Calculated properties

crystal & space group & case & theory & result & measured \\
\hline
C$_{14}$H$_{10}$P$_2$ & P2$_1$/c, #14 & - & HSE06+D3(BJ) & calculated E$_g$^dir 2.954 eV & - \\
monoclinic Au2GaLuBa2Te6 & C2/m, monoclinic & - & DFT-HSE06 & calculated E$_g$^dir 0.249 eV & - \\
rhombohedral BiFeO$_3$ & - & +5.4% [1$\bar{1}$00]/[11$\bar{2}$0] shear strain & r2SCAN0 & calculated E$_g$^dir 4.769 eV; max. atomic spin moment m$_s$ 4.152 μB & unstrained BiFeO3 (perovskite, R3c): ordered moment = 3.7 μB (for Fe, neutron diffraction) \\
LaTiNO2 & Pmma & - & DFT-PBEsol & calculated E$_g$^dir 0.725 eV & - \\
AuGaSe$_2$ & Ibam, #72 & - & DFT (LDA) & calculated E$_g$^dir 0.462 eV & - \\
C$_7$H$_8$O$_2$Se & P$\bar{1}$, #2 & - & DD-r2SCANH+SOC & calculated E$_g$^dir 5.024 eV & - \\
Cs2Rb2HgSb2 & R-3m & -2% biaxial strain in the (0001) plane & RS-DDH & calculated E$_g$^dir 1.784 eV & - \\
C$_4$H$_{10}$F$_4$PbS$_2$ & P2$_1$/c, #14 & - & GW (G0W0@r2SCAN) & calculated E$_g$^dir 5.157 eV & - \\
C$_{10}$H$_{16}$N$_2$O$_8$Pd & P1, #1 & at 1 GPa & r2SCANh & calculated E$_g$^dir 3.843 eV & - \\
C3H3BrN2S3 & P21/m & -0.5% biaxial strain in the (001) plane & r2SCAN+D3(BJ) & calculated E$_g$^dir 1.728 eV & - \\
CaC$_2$ & I4/mmm, #139 & - & DFT-HSE06 & calculated E$_g$^dir 3.637 eV & - \\
Cd$_5$SeTe$_4$ & I$\bar{4}$, #82 & - & DFT (LDA) & calculated E$_g$^dir 0.352 eV & Cd5SeTe4 (alloy, F-43m): band gap = 1.43 eV (photoluminescence) \\
K$_2$SnI$_6$ & Fm$\bar{3}$m, #225 & - & DFT-HSE06 & calculated E$_g$^dir 0.775 eV & - \\
Cs$_2$LiRhF$_6$ & P$\bar{3}$m1, #164 & - & WC & calculated E$_g$^dir 2.261 eV & - \\
GaAl5P6 & P31m & +1% uniaxial strain along [11-20], other dimensions held & HSE06@PBE & calculated E$_g$^dir 2.908 eV & - \\
Rb$_2$SrSn$_2$S$_4$ & C2/m, #12 & - & evGW@r2SCAN & calculated E$_g$^dir 2.097 eV & - \\
CH$_4$N$_2$S & P2$_1$/c, #14 & at 2 GPa & r2SCAN+D4 & calculated E$_g$^dir 4.611 eV & - \\
HgBiAsSe & R3m & - & DFT-HSE06 & calculated E$_g$^dir 0.884 eV & - \\
Ca2Ga2O5 & Ima2 & +1% biaxial strain in the (001) plane & evGW0@r2SCAN & calculated E$_g$^dir 4.281 eV & - \\
Ga2Se3 & Pnma & - & DFT (LDA) & calculated E$_g$^dir 1.065 eV & Ga2Se3 (α, sphalerite, F-43m): smallest direct gap = 2.1 eV \\
ZnTa2O6 & P42/mnm & - & DFT (LDA) & calculated E$_g$^dir 2.728 eV & ZnTa2O6 (Pbcn): band gap = 4.36 eV \\
WMoS$_4$ & Cm, #8 & - & DFT (LDA) & calculated E$_g$^dir 1.611 eV & WMoS4 (alloy, P63/mmc): smallest direct gap = 1.92 eV (80 K, reflectance) \\
Ag$_2$CO$_3$ & P2$_1$/m, #11 & uniaxially strained by -1.5% along [100] & LAK & calculated E$_g$^dir 1.659 eV & - \\
wurtzite-derived Zn$_2$PN$_3$ & - & - & PBE0 & calculated E$_g$^dir 5.723 eV & - \\
ScSiS3 & R-3 & - & CAM-B3LYP & calculated E$_g$^dir 5.048 eV & - \\
C$_6$H$_9$N$_3$S$_2$ & P2$_1$, #4 & (001) plane strained biaxially by -2.4% & HSE12 & calculated E$_g$^dir 3.134 eV; direction-averaged hole mass m$_h$ (harmonic mean) 2.604 mₑ & - \\
InGa$_6$As$_6$Sb & R3m, #160 & at 6 GPa & DFT-HSE06 & calculated E$_g$^dir 0.789 eV & - \\
YGaCl$_6$ & Fm$\bar{3}$m, #225 & - & DFT-HSE06 & calculated E$_g$^dir 3.712 eV; polycrystalline shear modulus in the Voigt-Reuss-Hill approximation 20.74 GPa; isotropic Young's modulus in the Voigt–Reuss–Hill (VRH) scheme 53.79 GPa; elastic stiffness constant C$_{11}$ 102.1 GPa; elastic stiffness constant C$_{12}$ 15.10 GPa; elastic stiffness constant C$_{44}$ 11.99 GPa & - \\
Cd$_4$Te$_3$S & Amm2, #38 & - & DFT-r2SCAN & calculated E$_g$^dir 0.849 eV & - \\
ZrSe$_2$ & P4/nmm, #129 & - & MS-B86bl & calculated E$_g$^dir 0.896 eV & ZrSe2 (P-3m1): smallest direct gap = 1.61 eV \\
In3Al2NSb4 & C2 & - & DFT-HSE06 & calculated E$_g$^dir 0.250 eV; median energy of optical transitions 3.350 eV & - \\
C$_8$H$_6$N$_2$O$_2$Te$_4$ & P$\bar{1}$, #2 & +3% equibiaxial strain in (010), other strain components zero & HSE06+D3(BJ) & calculated E$_g$^dir 0.460 eV & - \\